Volume: theory against experiment

Ba3SiI2 (Fddd)
- calculated, DFT-HSE06: 44.74 Å³/atom
- calculated, PET-OMAD-S (machine-learned potential): 42.07 Å³/atom
- calculated, DFT-PBEsol: 41.9 Å³/atom
- calculated, DFT-r2SCAN: 44.61 Å³/atom
- calculated, r²SCAN+rVV10: 43.36 Å³/atom
- expt.: 43.50 Å³/atom (diffraction)

borcarite Ca4Mg[B4O6(OH)6](CO3)2
- calculated, r²SCAN+rVV10: 9.18 Å³/atom
- expt.: 9.28 Å³/atom (diffraction)

nissonite (Cu2Mg2(PO4)2(OH)2·5H2O)
- calculated, r²SCAN+U+rVV10: 8.65 Å³/atom
- calculated, r²SCAN+rVV10: 8.65 Å³/atom
- expt.: 8.86 Å³/atom (diffraction)

Er2Cu2O5 (Pna21)
- calculated, r²SCAN+U: 12.72 Å³/atom
- calculated, DFT-r2SCAN: 12.71 Å³/atom
- expt.: 12.95 Å³/atom (diffraction)

K2ReH9 (P-62m)
- calculated, HSEsol: 11.74 Å³/atom
- calculated, BLYP: 13.12 Å³/atom
- calculated, PBE0: 12.23 Å³/atom
- calculated, BEEF-vdW: 12.63 Å³/atom
- calculated, DFT-PBEsol: 11.77 Å³/atom
- calculated, DFT-r2SCAN: 11.99 Å³/atom
- calculated, DFT (LDA): 11.01 Å³/atom
- calculated, vdW-DF2: 12.38 Å³/atom
- expt.: 12.23 Å³/atom (diffraction)
- expt.: 12.30 Å³/atom (diffraction)

Ba2OTe (P4/nmm)
- calculated, r²SCAN-L: 31.97 Å³/atom
- calculated, DFT (LDA): 30.33 Å³/atom
- calculated, PET-OMAD-S (machine-learned potential): 31.25 Å³/atom
- calculated, DFT-PBE: 32.69 Å³/atom
- calculated, DFT-PBEsol: 30.95 Å³/atom
- calculated, DFT-r2SCAN: 32.35 Å³/atom
- calculated, optB86b-vdW: 31.49 Å³/atom
- calculated, DFT-HSE06: 32.16 Å³/atom
- expt.: 31.49 Å³/atom (200 K, diffraction)

CaCO3 (P212121)
- calculated, DFT-HSE06: 12.43 Å³/atom
- calculated, DFT-PBE: 12.72 Å³/atom
- calculated, DFT-r2SCAN: 10.38 Å³/atom
- expt.: 12.11 Å³/atom (diffraction)

half-Heusler ErAuPb
- calculated, DFT-r2SCAN: 25.5 Å³/atom
- expt.: 25.00 Å³/atom (diffraction)

C4H4Br2O4 (P21/c)
- calculated, r²SCAN+rVV10: 12.5 Å³/atom
- expt.: 13.29 Å³/atom (173 K, diffraction)

zinc-blende InAs (F-43m)
- calculated, PET-MAD (a learned potential that was trained on r²SCAN), at its own relaxed structure and not DFT's: 28.4 Å³/atom
- calculated, DFT-PBEsol: 28.25 Å³/atom
- calculated, rev-vdW-DF2: 28.99 Å³/atom
- calculated, DFT-PBE: 29.64 Å³/atom
- calculated, DFT-r2SCAN: 28.5 Å³/atom
- calculated, DFT (LDA): 27.37 Å³/atom
- calculated, PBE0: 28.39 Å³/atom
- calculated, DFT-HSE06: 28.5 Å³/atom
- expt.: 27.79 Å³/atom (diffraction)

C12H4F6 (C2/c)
- calculated, r²SCAN+rVV10: 10.15 Å³/atom
- expt.: 10.71 Å³/atom (110 K, diffraction)

K2BaCu(NO2)6 (Fmmm)
- calculated, r²SCAN+U: 14.47 Å³/atom
- calculated, DFT-r2SCAN: 14.42 Å³/atom
- expt.: 14.61 Å³/atom (diffraction)

MgAu3 (Cmcm)
- calculated, DFT-r2SCAN: 17.25 Å³/atom
- expt.: 16.92 Å³/atom (diffraction)

Os2Ge3 (Pbcn)
- calculated, DFT-r2SCAN: 15.41 Å³/atom
- calculated, r²SCAN+rVV10: 15.28 Å³/atom
- expt.: 14.96 Å³/atom (diffraction)

Cu3B7O13I boracite
- calculated, r²SCAN+U: 9.03 Å³/atom
- calculated, DFT-r2SCAN: 9.03 Å³/atom
- expt.: 9.05 Å³/atom (diffraction)

Cs3BP2 (C2/c)
- calculated, HSEsol: 35.52 Å³/atom
- calculated, PET-OMat-S (machine-learned potential): 38.27 Å³/atom
- calculated, HSE06+D3: 34.53 Å³/atom
- calculated, DFT-PBEsol: 35.28 Å³/atom
- calculated, DFT-PBE: 38.02 Å³/atom
- calculated, r²SCAN+rVV10: 36.02 Å³/atom
- calculated, DFT-r2SCAN: 37.31 Å³/atom
- expt.: 36.78 Å³/atom (diffraction)